ZrSiC₂ (space group No. 156), neutral carbon monovacancy (next to 4 Zr), supercell size: 32 atoms by r²SCAN (remark: doubtful: the moment doesn't fit the electron count, so bands are partly filled on this k-mesh) -> net spin magnetic moment per cell 1.312 μ_B, highest spin moment of any atom 0.147 μ_B
In₄AlPAs₄ (space group No. 8) by r²SCAN -> unit cell dimension a 14.02 Å, unit cell dimension b 4.217 Å, c-axis lattice parameter 10.36 Å
(001) rock-salt BaO surface (space group No. 225), 8.4 Å thin film by PW91 -> ionization energy 3.03 eV [measured: BaO (Fm-3m): ionisation energy = 5 eV (photoemission threshold)]
MgTiO₃ (space group No. 12) by rigid-ion Morse (force field) -> bulk modulus 138 GPa [measured: MgTiO3 (R-3): bulk modulus = 161 GPa (single crystal, high-pressure single-crystal X-ray diffraction)]